First-principles data

rhombohedral Lu2Po3 [R-3m, No. 166] was studied in HSE06+D3, where its computed direct gap Eg^dir equals 1.84 eV, its crystal density equals 9.77 g/cm^3 and its E_compound − E_competing phases equals 53 meV per atom.

orthorhombic Rb2C2O4 [Cmmm, No. 65] was studied in HSE06, where its computed direct gap Eg^dir equals 4.86 eV.

Within HSE06, tetragonal Cs2TlNbTe4 [I-42m, No. 121] is found to have a computed direct gap Eg^dir of 2.16 eV and a computed electronic band gap Eg with SOC included of 1.90 eV.

orthorhombic CaCo2O4 [Pmmn, No. 59] was studied in r²SCAN+U, where its computed direct gap Eg^dir equals 2.78 eV.

Within r²SCAN+rVV10, Cs2MoO2F4 [Imm2] is found to have a computed direct gap Eg^dir of 4.07 eV.

cubic MnSe [P-43m, No. 215] was studied in HSE06, where its computed direct gap Eg^dir equals 2.73 eV. In the lab, MnSe (F-43m) shows a band gap of 3.4 eV (film).

Within HSE06, triclinic Cs3Pb3Bi [P-1, No. 2] is found to have a computed direct gap Eg^dir of 1.25 eV.

Within r²SCAN+rVV10, AgFeCl5 [P-1] is found to have a computed direct gap Eg^dir of 0.74 eV.

LiSrFeF6 [P-31c] was studied in r²SCAN+U, where its computed direct gap Eg^dir equals 4.05 eV.

Within HSE06, LuIr3Te6 [R-3] is found to have a computed direct gap Eg^dir of 0.79 eV.

orthorhombic FeF4 [P21212, No. 18] was studied in r²SCAN+U, where its computed direct gap Eg^dir equals 2.05 eV.

Within HSE06, monoclinic LiAl2SbN4 [Pc, No. 7] is found to have a computed direct gap Eg^dir of 3.62 eV.